{"formula": "Ba2InAl intermetallic", "sg": "R3m, #160", "xc": "HSE06", "remark": "doubtful: it includes the strain energy of another functional's geometry", "E_f [eV atom⁻¹]": -0.3}
{"formula": "barium tin phosphide (BaSn7P10)", "sg": "P1, #1", "xc": "SCAN", "remark": "doubtful", "hole effective mass (harmonic mean over directions) [m₀]": 0.726}
{"formula": "C5Pb4Si", "sg": "R3m, #160", "xc": "r2SCAN+rVV10", "mass per unit volume [g/cm3]": 8.540, "average nearest-neighbor distance [Å]": 2.091, "cell parameter a [Å]": 3.282, "lattice constant c [Å]": 57.33, "mean first-shell distance ⟨R⟩ for the Pb site [Å]": 2.413}
{"formula": "BrCa3Cl2P", "sg": "P4/mmm, #123", "xc": "BEEF-vdW", "V/N [Å^3/atom]": 28}
{"formula": "In2CN2O2", "sg": "P63/mmc", "xc": "DD-r2SCANH", "computed band-gap energy [eV]": 4.0}
{"formula": "silver chloride (AgCl3)", "sg": "R-3m, #166", "xc": "optB88-vdW", "single-crystal elastic constant C11 [GPa]": 28.14, "single-crystal elastic constant C12 [GPa]": 22.49, "single-crystal elastic constant C13 [GPa]": 38.10, "single-crystal elastic constant C33 [GPa]": 108.8, "single-crystal elastic constant C44 [GPa]": -5.05}
{"formula": "titanium chromium aluminum carbide (TiCr2AlC2)", "sg": "P63/mmc, #194", "case": "+2.25% [11-20]/[0001] shear strain", "xc": "PET-OMat-S (machine-learned potential)", "strain-induced change in total energy [meV per atom]": 2.204, "τ [GPa]": 2.879}
{"formula": "iron gold silicide (Fe2Au5Si)", "sg": "Pbam, #55", "xc": "PBEsol", "remark": "not the ground state", "E_f [eV atom⁻¹]": 0.2}
{"formula": "Y4Ir3Au intermetallic", "sg": "P4/mmm, #123", "case": "at 1.5 gigapascals", "xc": "vdW-DF", "remark": "doubtful", "density of electronic states g(E) within roughly 0.2 eV on either side of the Fermi level [states/eV per atom]": 0.451}
{"formula": "tetragonal zircon BiVO4", "sg": "I41/amd", "xc": "MS0", "electron band mass [m₀]": 1.33}
{"formula": "Na2BaSiSe4", "sg": "I-42m", "xc": "HSE06", "V/N [Å^3/atom]": 28}
{"formula": "β-O8U3", "xc": "rVV10+U", "net spin moment [Bohr magnetons per atom]": 0.2}
{"formula": "dhcp Al", "sg": "P63/mmc", "xc": "EAM (force field)", "remark": "without LO-TO splitting", "highest phonon wavenumber at q = 0 (without LO–TO splitting) [cm^-1]": 313}
{"formula": "demicheleite-(I) (BiSI)", "sg": "Pnma", "xc": "r2SCAN+D4", "V/N [Å^3/atom]": 31, "measured": "volume = 29.62 Å³/atom (diffraction)"}
{"formula": "Co3CuNi4 intermetallic", "sg": "Cm, #8", "case": "biaxially strained by +1.5% in the (001) plane", "xc": "HSE06", "remark": "doubtful: the cells may be in different spin or electronic states, so their differences needn't come from the stated change", "net spin moment [Bohr magnetons per atom]": 1.1}
{"formula": "K2S7SeSn4", "sg": "P1, #1", "case": "biaxially strained by +3% in the (010) plane", "xc": "HSE06", "computed min. direct gap [eV]": 2.826}
{"formula": "AsCs2F6Rb", "sg": "Fm-3m, #225", "xc": "PBEsol", "compression modulus [GPa]": 34}
{"formula": "cesium thallium copper bromide (CsTlCu2Br4)", "sg": "I222, #23", "xc": "HSE06", "remark": "doubtful: it relaxed to a cell whose proportions differ from the given one's by over 8%", "computed band-gap energy [eV]": 4.2}
{"formula": "CdCs4H2Sb2Zn", "sg": "Pm, #6", "case": "-0.5% axial strain in the [001] direction", "xc": "SCAN+rVV10", "computed band-gap energy [eV]": 1.4}
{"formula": "barium niobium arsenide (BaNbAs2)", "sg": "R-3m, #166", "xc": "PET-OMAD-S (machine-learned potential)", "single-crystal elastic constant C44 [GPa]": 66.30, "Poisson's ratio from the Hill-averaged bulk and shear moduli": 0.269, "isotropic aggregate V_P [km s⁻¹]": 4.551, "transverse acoustic velocity v_T in polycrystalline form [km s⁻¹]": 2.559, "Θ_D (elastic) [K]": 294.6}
{"formula": "MoIr3Mn2 intermetallic", "sg": "C2/m, #12", "xc": "MACE-MPA-0 (machine-learned potential)", "remark": "not the ground state", "lowest optical-branch frequency at the BZ center (negative for an imaginary mode) [cm^-1]": 77.98}
{"formula": "Pd6Pt", "sg": "C2/m", "case": "on the lattice of Rh6Pt", "xc": "MACE-MPA-0 (machine-learned potential)", "arithmetic mean of the Voigt and Reuss shear moduli [GPa]": 74.28, "modulus of elasticity (Hill average) [GPa]": 202.8, "Poisson's ratio from the Hill-averaged bulk and shear moduli": 0.365, "isotropic aggregate V_P [km s⁻¹]": 5.028, "transverse acoustic velocity v_T in polycrystalline form [km s⁻¹]": 2.319, "Θ_D (elastic) [K]": 320.3}
{"formula": "manganese germanide (Mn2Ge)", "sg": "P63/mmc, #194", "case": "NSP calculation", "xc": "HSE12s", "density of electronic states g(E) within roughly 0.4 eV on either side of the Fermi level [states/eV per atom]": 0.729}
{"formula": "yttrium gallium oxide (YGaO3)", "sg": "Pm-3m, #221", "xc": "vdW-DF-C09", "E_f [eV atom⁻¹]": -2.8}
{"formula": "rubidium sodium phosphide (RbNa2P)", "sg": "R3m, #160", "xc": "HSE06", "mass per unit volume [g/cm3]": 2.070, "average nearest-neighbor distance [Å]": 3.006, "cell parameter a [Å]": 4.962, "lattice constant c [Å]": 18.33, "average Rb-site bond length (11 nearest neighbors) [Å]": 3.794}
{"formula": "B2Ba2CdO6", "sg": "R-3m, #166", "xc": "vdW-DF-cx", "electron band mass [m₀]": 0.42}
{"formula": "TiV2CrC4", "sg": "R3m", "xc": "PBEsol", "density of electronic states g(E) within roughly 0.2 eV on either side of the Fermi level [states/eV per atom]": 0.497}
{"formula": "LaAlS3", "sg": "R-3c", "xc": "HSE06", "remark": "doubtful: the cells may differ in a second way, such as a distortion that only some of them made, so their differences needn't come from the stated change", "computed band-gap energy [eV]": 2.2}
{"formula": "Ti2MnFeIr2Al2", "sg": "P-4m2", "xc": "HSE06", "remark": "doubtful: the run may have ended in a false, metastable or unconverged electronic or spin state", "density of electronic states g(E) within roughly 0.2 eV on either side of the Fermi level [states/eV per atom]": 0.250, "spin polarisation in the vicinity of the Fermi level [%]": -99.86, "largest local spin magnetic moment μ_spin [μ_B]": 1.710}
{"formula": "CoNi5Te8", "sg": "F-43m", "xc": "mBEEF", "remark": "doubtful: it includes the strain energy of another functional's geometry", "E_f [eV atom⁻¹]": -0.2}
{"formula": "zirconium niobium platinum antimonide (ZrNbPt12Sb2)", "sg": "I4/mmm, #139", "xc": "PET-OMat-S (machine-learned potential)", "E_f [eV atom⁻¹]": -0.5}
{"formula": "NbCo6Cu5 intermetallic", "sg": "Cmmm, #65", "xc": "SevenNet-l3i5 (machine-learned potential)", "remark": "without LO-TO splitting", "highest phonon wavenumber at q = 0 (without LO–TO splitting) [cm^-1]": 300}